First-principles data

Compound; Space group; Functional; Remark; ΔEf [eV/atom]; experiment
cubic perovskite TlMnCl3; #221; hybrid DFT (HSE06); -; -1.41; -
jeppeite (K2Ti6O13); #12; HSEsol; -; -3.15; -
Th7Rh3; #186; OFR2; -; -0.56; formation enthalpy -757.3 kJ/mol (hexagonal, 298 K)
Sr2CuO2Cl2; #139; BLYP; -; -2.18; -
BiPS4; #73; HSE06+D3; -; -0.37; -
FeGe(OH)6; #1; r2SCAN+D3; D3 may have made this false; -1.30; -
orthorhombic PrScO3; -; vdW-DF2; -; -3.82; -
Cs5P5Se12; #81; BLYP; -; -0.62; -
CrF2; #14; vdW-DF3-opt2; -; -2.30; formation enthalpy -778 kJ/mol (298 K)
TmAu3; #59; optB88-vdW; -; -0.79; -
CrOCl; Pmmn; vdW-DF2; -; -1.90; formation enthalpy -566.47 kJ/mol (298 K)
YbCd6; I23; DFT (PBEsol); -; -0.21; -
Ca10Ge16B6O51; #32; r2SCAN+D4; -; -2.47; -
Sc5Ge3; P63/mcm; BEEF-vdW; -; -0.81; -
RbFeMo2O8; #164; PBE0; -; -2.00; -
CoTa2O6; P42/mnm; HSE06, corrected for spin-orbit coupling; -; -2.66; -
willemite (Zn2SiO4); -; optB86b-vdW; -; -2.15; formation enthalpy -1644 kJ/mol, or -2.434 eV/atom
CsSnI3; #62; PBE0; it relaxed far from the starting structure; -1.04; -
orthorhombic PdS2; -; revPBE+D3; -; -0.31; formation enthalpy -78 kJ/mol (give or take 0.044, at 298 K)
FePS3; #12; PBE+D3; D3 may have made this false; -0.33; -
SiI4; #205; r2SCAN0; -; -0.49; formation enthalpy -0.3928 eV/atom (298 K)
C15 ZrCo2; Fd-3m; DFT (PBEsol); -; -0.37; formation enthalpy -107 kJ/mol (298 K, direct synthesis calorimetry)
Sr2Bi2O5; #62; PBE0; -; -1.98; -
ferroelectric LiNbO3; #161; BLYP; -; -2.74; formation enthalpy -1365.2 kJ/mol (hexagonal, 298 K)